Within BEEF-vdW, Cs$_2$HfF$_6$ (cesium hexafluorohafnate) (P-3m1, No. 164) is found to have a mean atomic volume of 21.9 Å³/atom. As measured, it has a volume of 19.65 Å³/atom (diffraction).